{"compound": "GaNaS2", "space_group": "P-3m1", "system": "fixed NaAlS2 cell", "method": "RS-DDH", "theoretical energy gap [eV]": 2.7}
{"compound": "ErSi2", "space_group": "I41/amd", "method": "HISS", "remark": "doubtful: it relaxed to a cell whose proportions differ from the given one's by over 8%", "theoretical energy gap [eV]": 0.0}
{"compound": "Ga2Cu4Pt5Ni", "space_group": "C2/m", "system": "external pressure of 12 GPa", "method": "DFT-PBEsol", "theoretical energy gap [eV]": 0.0}
{"compound": "PbTlTeBr", "space_group": "R3m", "system": "fixed TlPbTeCl cell", "method": "DSH", "theoretical energy gap [eV]": 1.3}
{"compound": "ordered MgTe0.5S0.5", "space_group": "Cm", "method": "DFT (LDA)", "theoretical energy gap [eV]": 2.1}
{"compound": "B4AlSb3As2", "space_group": "Imm2", "method": "hybrid DFT (HSE06)", "theoretical energy gap [eV]": 0.0}
{"compound": "PNbO4", "space_group": "Cmcm", "method": "B3LYP", "theoretical energy gap [eV]": 3.6}
{"compound": "bcc Mo", "system": "uniaxial [001] strain of +3%", "method": "hybrid DFT (HSE06)", "theoretical energy gap [eV]": 0.0, "measured": "unstrained Mo (Im-3m): band gap = 0 eV (a metal, no gap)"}
{"compound": "AuAgY2Sr2Se6", "space_group": "Amm2", "method": "r²SCAN0", "theoretical energy gap [eV]": 3.1}
{"compound": "K4IClBr2", "space_group": "I-4", "system": "under biaxial strain of +1.5% in the (001) plane", "method": "HSEsol", "theoretical energy gap [eV]": 5.0}
{"compound": "HfCo2Si2", "space_group": "I4/mmm", "system": "external pressure of 6 GPa", "method": "DFT-PBEsol", "theoretical energy gap [eV]": 0.0}
{"compound": "AlGaInN3", "space_group": "P3m1", "method": "DFT (r2SCAN)", "theoretical energy gap [eV]": 1.2}
{"compound": "CuPd2Mg", "space_group": "Fm-3m", "method": "DFT-PBEsol", "theoretical energy gap [eV]": 0.0}
{"compound": "Cr3Sr2As2O2", "space_group": "I-4m2", "system": "under biaxial strain of -2% in the (001) plane", "method": "hybrid DFT (HSE06)", "theoretical energy gap [eV]": 0.0}
{"compound": "ordered CuBr1.5Cl0.5", "space_group": "Pm", "system": "fixed Ag2Br3Cl cell", "method": "r²SCAN+D3(BJ)", "remark": "doubtful: the gap is so narrow that the bands may be crossed or inverted", "theoretical energy gap [eV]": 0.1}
{"compound": "rutile GeO2", "space_group": "P42/mnm", "system": "[001], [100] shear strain component = +1.5%", "method": "DFT (r2SCAN)", "theoretical energy gap [eV]": 2.4, "measured": "unstrained GeO2 (rutile, P42/mnm): band gap = 4.68 eV"}